Simulation summary

HSE06@PBE gives LaAs3O8 [#8] a computed bandgap energy of 3.68 eV.
DFT (LDA) gives TiSi3O8 [C2/m] a computed bandgap energy of 1.59 eV.
r2SCAN+rVV10 gives In2B4N3P3 [#38] (pressurized to 4 GPa) a computed bandgap energy of 0.31 eV.
DFT-PBE gives NbTaLi2O6 [#146] (sheared by +3% between the [1-100] and [11-20] axes) a computed bandgap energy of 3.40 eV.
SCAN predicts that Tl2VCS [P-6m2] (no spin) has a computed bandgap energy of 0.00 eV.
DFT-PBEsol predicts that a nanosheet of MoSe2 (molybdenum diselenide) has a computed bandgap energy of 1.58 eV.
DFT-PBEsol predicts that PbRu3O8 [Cmmm] (-1.5% biaxial strain in the (001) plane) has a computed bandgap energy of 0.00 eV.
WC predicts that SnTi2Pb3O9 [#8] (uniaxial strain ∥ [001]: -3%) has a computed bandgap energy of 2.17 eV.
LAK predicts that NbHf2O6 [#164] ((0001) biaxial strain, ε = +3%) has a computed bandgap energy of 0.00 eV.
DFT-HSE06 gives AgCuCs6O2 [#187] (-1.5% biaxial strain in (0001), no Poisson relaxation) (remark: doubtful: the k-points may have missed a band edge, or a crossing of bands) a computed bandgap energy of 2.30 eV.
DFT (LDA) predicts that ordered Cd0.2Zn0.8Te [#119] (uniaxial strain ∥ [001]: -0.5%) has a computed bandgap energy of 1.10 eV.
PBE0@PBE predicts that a sheet of AlN (+1.6% uniaxial strain along a shortest lattice vector) has a computed bandgap energy of 4.77 eV.
GW (G0W0 from PBE) gives Pb2ScNbO6 (lead scandium niobate) [#123] a computed bandgap energy of 2.34 eV. In the lab, Pb2ScNbO6 (alloy, Pm-3m) shows a band gap of 3.2 eV (optical absorption edge).
optB88-vdW predicts that antiperovskite InLa3N [#221] ((001) biaxial strain, ε = -3%) has a computed bandgap energy of 0.00 eV.
DFT-PBE predicts that HgMnBa2S4 [#123] (sheared by +1.5% between the [100] and [001] axes) has a computed bandgap energy of 0.00 eV.
PBEsol+D3 predicts that MgCdAl4O8 [F-43m] has a computed bandgap energy of 3.43 eV.
DFT-PBEsol predicts that Al3B5N8 [Pmm2] (at 6 GPa) has a computed bandgap energy of 3.43 eV.
DFT-PBEsol predicts that TaSi3CGe3 [#25] has a computed bandgap energy of 0.00 eV.
DFT-PBEsol gives Zn4CI4 [#139] a computed bandgap energy of 0.00 eV.
HSE06@PBE predicts that Y3TlZnP4 [P-43m] (+1.6% biaxial strain in the (001) plane) has a computed bandgap energy of 1.48 eV.
HSE06@PBE predicts that ZnO [P42/mnm] (at 1.5 GPa) has a computed bandgap energy of 2.62 eV. In experiments on ZnO (P63mc) at ambient pressure, the band gap is 3.44 eV (0 K, direct).
mBJ gives TiSi2O6 [C222] a computed bandgap energy of 4.86 eV.
DFT-PBEsol gives Mg3Al2O6 [R3m] (-1.6% biaxial strain in the (0001) plane) a computed bandgap energy of 3.61 eV.
DFT (LDA) gives LiAsSe2 [Cm] a computed bandgap energy of 0.33 eV. Experiment gives LiAsSe2 (Cc) a band gap of 1.11 eV (powder).
PBE0@PBE predicts that Sn2Si3 [Cm] (+2% biaxial strain in the (001) plane) (remark: doubtful: the step to a band edge, which was taken from another method's bands, may not hold here) has a computed bandgap energy of 1.17 eV.
HSE06@PBE predicts that SnSrS3 [#160] (pressurized to 3 GPa) has a computed bandgap energy of 0.78 eV.
PBE+U gives ScInCu2O4 [#149] a computed bandgap energy of 1.47 eV.
HSE06@PBE predicts that AlGa2As3 [#44] has a computed bandgap energy of 1.72 eV.
PBE0@PBE predicts that In2AgLiTe4 [#82] has a computed bandgap energy of 2.23 eV.
WC gives a sheet of CoPS3 a computed bandgap energy of 0.00 eV.
HSEsol gives a sheet of PbTiCl3I3 (-1.6% biaxial strain in its plane) a computed bandgap energy of 2.18 eV.
GW (G0W0 from PBE) predicts that Ge4SSe2Te [#6] (uniaxial strain ∥ [100]: +2%) has a computed bandgap energy of 0.97 eV.